Calculated properties

cubic In₂MgBa (#225)
functional: DFT-LDA
formation energy: -0.3 eV/atom

rhombohedral SnBi₂PbO₆ (#146)
functional: r²SCAN
softest optical mode frequency at q = 0 (negative if unstable): 69.95 1/cm

ThCr2Si2-type Ir₂GdSi₂, +2% biaxial strain parallel to (001)
functional: rev-vdW-DF2+U+SOC
magnetic moment: 0.0 μB/atom

InSbSe3 (Cmc21), -3% uniaxial strain along [100]
functional: GW (G0W0@HSE06)
computed band gap: 1.0 eV
measured: unstrained InSbSe3 (Pnma): band gap 0.92 eV (optical measurement)

cubic FeMg₂H₆ (#225)
functional: DFT-LDA
remark: doubtful
harmonic mean of the directional hole effective masses: 6.806 m_e

tetragonal CdPb₆Se₇ (#139), -1% biaxial strain parallel to (110)
functional: GFN1-xTB (tight binding)
elastic strain energy: 3.692 meV atom⁻¹
direction-averaged in-plane stress σip (positive for tension): -2.373 GPa

monoclinic Al₂PdCuTi₂ (#12)
functional: GGA-PBEsol
formation energy: -0.5 eV/atom

YNiAuZn (R3m)
functional: GGA-PBEsol
Debye temperature ΘD from the average sound velocity: 246.8 K

hexagonal BeNaSb (#194)
functional: DFT-LDA
formation energy: -0.2 eV/atom

Li2CdI4 (P-42m)
functional: DFT-LDA
computed direct gap Eg,dir: 2.336 eV

tetragonal Hg₂ZnTe₃ (#119)
functional: GGA-PBEsol
softest optical mode frequency at q = 0 (negative if unstable): 21.91 1/cm
directionally averaged lattice thermal conductivity κL at 300 K: 1.682 W/m-K
300 K lattice thermal conductivity (LTC) transverse to the c axis: 1.933 W/m-K
Tr(κL)/3 at 300 K with zero isotopic mass variance: 1.694 W/m-K

orthorhombic PtPd₅Ta₄ (#65)
functional: PET-OMat-S (machine-learned potential)
formation energy: -0.4 eV/atom

orthorhombic Sr₄SeTe₃ (#65)
functional: mBJ
remark: doubtful
electron effective mass m*: 0.41 m_e

tetragonal SnRh₂Ti (#139)
functional: GGA-PBEsol
bulk resistivity × MFP, directional mean: 24.46 10⁻¹⁶ Ω m²
in-plane ρ0 × λ (⊥ c): 42.06 10⁻¹⁶ Ω m²
ρλ along the c-axis: 13.31 10⁻¹⁶ Ω m²
VRH Poisson's ratio: 0.329
longitudinal wave velocity of the polycrystalline aggregate: 5.560 km s⁻¹
shear sound speed (polycrystalline): 2.808 km s⁻¹

trigonal RhAgTl₂H₆ (#164)
functional: r²SCAN
softest optical mode frequency at q = 0 (negative if unstable): -180.9 1/cm

triclinic Mg₄Si₃GeN₈ (#1)
functional: PBE0
computed direct gap Eg,dir: 6.242 eV

orthorhombic WV (#67), cell parameters taken from TaW
functional: DFT-LDA
density of states N(E) averaged over approximately EF ± 0.2 eV: 1.045 states/eV per atom
average electron speed at the Fermi level: 3.832 10⁵ m/s

orthorhombic Cd₂Be₂SeTe₃ (#42)
functional: optPBE-vdW
computed direct gap Eg,dir: 1.221 eV

cubic PtZrGe (#216)
functional: mBJ
computed band gap: 1.3 eV

cubic Mo₂Ta (#227)
functional: PET-MAD-S 1.6 (machine-learned potential)
softest optical mode frequency at q = 0 (negative if unstable): 137.6 1/cm

tetragonal AlZrN₂ (#141)
functional: SG4
density of states N(E) averaged over approximately EF ± 0.2 eV: 0.229 states/eV per atom

tetragonal Ga₂RbCsO₄ (#82)
functional: r²SCAN
ε∞ (isotropic average): 3.182
mean long-wavelength refractive index: 1.784
ne − no: -0.022

tetragonal Al₂TeSe₄ (#87), -2% [110] uniaxial strain
functional: DFT-LDA
elastic strain energy: 1.381 meV atom⁻¹
uniaxial stress (tension positive): -0.922 GPa

orthorhombic AuAgNa₂F₈ (#69)
functional: MS0
formation energy: -1.8 eV/atom

tetragonal Ga₃Y₆Zn₂Si (#107)
functional: HSE
computed band gap: 0.0 eV

tetragonal SnCd₄Se₅ (#139)
functional: r²SCAN
a-axis length: 4.066 Å
unit-cell parameter c: 28.74 Å
density ρ: 6.734 g/cm^3
⟨dNN⟩: 2.831 Å
smallest first-neighbour distance of tin: 2.875 Å
distance from Sn to its farthest first-shell neighbor: 2.937 Å

rhombohedral ZnAgSrBa (#160)
functional: HSE12+SOC
density of states N(E) averaged over approximately EF ± 0.2 eV: 0.659 states/eV per atom

tetragonal InSrBa₂C (#123), cell parameters taken from Ba₂SrInO
functional: HSE
computed band gap: 0.0 eV

Ga2Al2PAs3 (Amm2)
functional: r²SCAN
softest optical mode frequency at q = 0 (negative if unstable): 69.37 1/cm
directionally averaged lattice thermal conductivity κL at 300 K: 35.77 W/m-K
Tr(κL)/3 at 300 K with zero isotopic mass variance: 36.49 W/m-K

rutile-type RuO₂, +3% biaxial strain parallel to (110)
functional: GGA-PBEsol
volume per atom: 11 A^3/atom
measured: unstrained RuO2 (P42/mnm): volume 10.45 Å³/atom (diffraction)

tetragonal AlInCaTe₄ (#125)
functional: GGA-PBEsol
remark: without LO-TO splitting
highest phonon wavenumber at q = 0 (without LO–TO splitting): 321 1/cm

α-Sn, -1% biaxial strain parallel to (110)
functional: GGA-PBEsol
remark: without LO-TO splitting
highest phonon wavenumber at q = 0 (without LO–TO splitting): 187 1/cm
measured: Sn (diamond cubic (alpha-Sn), Fd-3m): highest zone-centre phonon 198 cm⁻¹ (film, 300 K, Raman spectroscopy)